Computed values

fluorite-type SnO2 by PET-MAD-S 1.6 (machine-learned potential) => volume 10.9 Å³/atom; vs measured: SnO2 (P42/mnm): volume = 11.92 Å³/atom (diffraction)
h-ScN by DFT-LDA => calculated smallest direct gap 0.949 eV; vs measured: ScN (rock-salt, Fm-3m): smallest direct gap = 2.1 eV
InGaNAs in R3m by r2SCAN meta-GGA => density of states within about 0.2 eV of the Fermi level 0.075 states/eV per atom
trigonal Cl3 Cu1 Li2 in P-3m1, pressure: 6 GPa by PW91 => calculated smallest direct gap 2.922 eV
hexagonal WC in P-6m2 by DFT (PBEsol) => lattice constant a 2.901 Å, lattice constant c 2.831 Å, density 15.76 g/cm³, mean distance to the nearest neighbour 2.193 Å; vs measured: a = 2.906, c = 2.837 Å (WC type), density = 15.6 g/cm³ (298 K)
3R-TaS2 in R3m by PBE+rVV10L => volume 19.7 Å³/atom; vs measured: TaS2 (Fmm2): volume = 35.06 Å³/atom (diffraction)
orthorhombic Al3 In1 Pd2 in Fmm2, (100) plane strained biaxially by -2% by MACE-MPA-0 (machine-learned potential) => volume 16.8 Å³/atom
orthorhombic Cd2 Mg3 O5 in Immm, (001) plane strained biaxially by +3% by DFT (PBEsol) => volume 11.3 Å³/atom
cubic Cd1 Rh2 Sn1 in Fm-3m by vdW-DF2 => volume 18.6 Å³/atom
tetragonal La2 Ni1 S4 in I4/mmm, -2% uniaxial strain parallel to [001] by DFT (PBE) => net magnetic moment 0.15 μB/atom
monoclinic Ge1 Pd2 Pt2 Si3 in Pm by DFT (PBEsol) => shortest distance from Ge to its first shell of neighbours 2.477 Å, longest distance from Ge to its first shell of neighbours 2.886 Å
tetragonal I6 Pb1 Sn1 Tl2 in P4/mmm by PET-MAD-S 1.6 (machine-learned potential) => lowest optical phonon at the zone centre (negative if imaginary) -41.03 cm⁻¹